At the LDA level, TaCu₂Al (No. 65) shows a calculated band gap of 0.00 eV.
At the HSE06 level, InAlAsSb (No. 25) (-3.6% isotropic strain within the (100) plane) shows a calculated band gap of 0.97 eV.
According to HISS, TaPd (P4/nmm) (+3% biaxial strain in the (001) plane, other dimensions held) has a calculated band gap of 0.00 eV.
At the HSE06 level, YCo₂Ge₂ (No. 139) (+1.5% isotropic strain within the (001) plane) shows a calculated band gap of 0.00 eV.
At the HISS level, paramontroseite VO₂ (+1% isotropic strain within the (001) plane) (remark: doubtful) shows a calculated band gap of 2.33 eV. In the lab, unstrained VO2 (monoclinic M1, P21/c) shows a band gap of 0.6 eV.
At the r²SCAN+SOC level, BeHg₇SSe₇ (No. 156) shows a calculated band gap of 0.00 eV.
According to HSE06, YZrIn2 (Fm-3m) has a calculated band gap of 0.00 eV.
According to HSE12s, Ni₂AuAl (No. 123) has a calculated band gap of 0.00 eV.